DFT results

FeNi₃ [I4/mmm, No. 139] | SevenNet-l3i5 (machine-learned potential) | volume: 11 Å³ per atom [experimental value: FeNi3 (Pm-3m): volume 11.14 Å³/atom (diffraction)]
Rb₂TiWN₄ [I4̄, No. 82] | MS-PBEl | mean electron mass: 0.53 electron masses
TiSnS₂Se₂ [C2/m, No. 12], ε_biax = +1.6% in the (100) plane, all other strains zero | r²SCAN+rVV10 | mean distance to the nearest neighbour: 2.528 Å | shortest distance from Ti to its first shell of neighbours: 2.476 Å | longest distance from Ti to its first shell of neighbours: 2.583 Å
Hf₂Sn [P6₃/mmc, No. 194] | DFT (LDA) (remark: without LO-TO splitting) | top optical phonon: 190 cm⁻¹
PdCo₂PtGe₂ [Amm2, No. 38], at p = 3 GPa | DFT-PBEsol | longest distance from Ge to its first shell of neighbours: 2.914 Å | change in volume: -1.544 %
CuAg₂Sn₄ [C2/m, No. 12] | PET-OMat-S (machine-learned potential) | lowest optical phonon at the zone centre (negative if imaginary): 39.89 cm⁻¹
CaIn₂SiO₆ [Cc, No. 9], -2.4% (001) biaxial strain | DFT (r2SCAN) | energy relative to the unstrained cell: 9.095 meV/atom | mean in-plane stress, positive in tension: -4.459 GPa
C₂₀H₁₂F₂N₄O₄ [Cc, No. 9] | r²SCAN+D3(BJ) (remark: doubtful: the cells may differ in a second way, such as a distortion that only some of them made, so their differences needn't come from the stated change) | hole mass (harmonic mean over directions): 8.102 m_e
GaScBi₂ [Ama2, No. 40] | DFT-PBEsol | energy of formation: -0.1 eV per atom
OsCoSn4 [I422] | PET-OMat-S (machine-learned potential) | bulk modulus: 118 GPa
Cs₂TaSBr₅ [I4mm, No. 107] | PET-OMAD-S (machine-learned potential) (remark: without LO-TO splitting) | top optical phonon: 460 cm⁻¹
In₄Al₂P₃As₃ [P3m1, No. 156] | PET-OMAD-S (machine-learned potential) | bulk modulus: 63 GPa
RuNi2Pt2Pd [P4/mmm], -1% biaxial strain in the (001) plane | PET-OMat-S (machine-learned potential) | energy relative to the unstrained cell: 2.239 meV/atom | mean in-plane stress, positive in tension: -2.681 GPa
ScZr₂In₃ [Cmmm, No. 65], -2.4% (010) biaxial strain | DFT (r2SCAN) | longest distance from Sc to its first shell of neighbours: 3.164 Å | strain normal to the (010) plane: 2.215 %
plutonium trifluoride (PuF₃) [P6₃/mmc, No. 194], uniaxially strained by +0.8% along [112̄0] | DFT (r2SCAN) | net moment: 1.2 μB per atom
ordered BeSe₀.₅S₀.₅ [P4̄m2, No. 115] | DFT (LDA) | energy of formation: -1.0 eV per atom
Mg4Te2I3Br [Cm] | PBEsol+D3 (remark: doubtful) | mean electron mass: 0.31 electron masses
Rh₂CoAl₃ [P4/mmm, No. 123] | DFT-PBEsol | energy of formation: -0.9 eV per atom
HfFePtSi₂ [I4̄m2, No. 119] | DFT (r2SCAN) | lowest optical phonon at the zone centre (negative if imaginary): 93.01 cm⁻¹
Mg₂SiSe₄ [Fd3̄m, No. 227] | DFT (r2SCAN) | volume: 22 Å³ per atom
InGa₂Sc₃N₆ [Amm2, No. 38] | PET-MAD-S 1.6 (machine-learned potential) | volume: 13 Å³ per atom
WTiCrC3 [P-6m2], P-6m2 order with 0% unlike pairs | r²SCAN-L | net moment: 0.0 μB per atom
Rb₂NiCl₅ [I4mm, No. 107] | MACE-MPA-0 (machine-learned potential) | elastic constant C44: 7.75 GPa | Poisson's ratio (Hill average): 0.264 | longitudinal speed of sound in a polycrystal: 2.865 km/s | transverse speed of sound in a polycrystal: 1.622 km/s | elastic Debye temperature: 171.8 K
Ba₂NiAg₃Si₂ [P3m1, No. 156] | HSEsol+SOC | density of states within about 0.2 eV of the Fermi level: 0.315 states/eV per atom
LiAg₄ [Immm, No. 71] | SevenNet-l3i5 (machine-learned potential) | lowest optical phonon at the zone centre (negative if imaginary): 42.69 cm⁻¹
Lu₈O₈H₇F [R3m, No. 160] | r²SCAN+SOC | theoretical band gap: 3.4 eV
trigonal barium disilicide [P3̄m1, No. 164] | SG4 | volume: 24 Å³ per atom [experimental value: volume 25.20 Å³/atom (diffraction)]
Fe₄PdMn₄ [I4/mmm, No. 139] | SevenNet-l3i5 (machine-learned potential) | bulk modulus: 221 GPa
Cr₃MnSe₈ [R3̄m, No. 166] | hybrid DFT (HSE06) | net moment: 0.8 μB per atom
graphite (carbon) [P6₃/mmc, No. 194], uniaxially strained by -0.75% along [11̄00] | MS2 | reflectance at 589 nm: 27.39 % | refractive index at 589 nm: 2.521 | extinction coefficient at 589 nm: 1.221 | refractive index at 193 nm: 0.782 | extinction coefficient at 193 nm: 0.628 [experimental value: unstrained C (graphite, P63/mmc): refractive index 2.5 (at 589 nm)]
lithium trisilicate (Li₂Si₃O₇) [Pbcm, No. 57], uniaxially strained by +1.6% along [100] | DFT-PBEsol | mean electron mass: 0.55 electron masses
La₂Hf₂SiO₉ [C2/m, No. 12] | DFT-PBEsol | volume: 13 Å³ per atom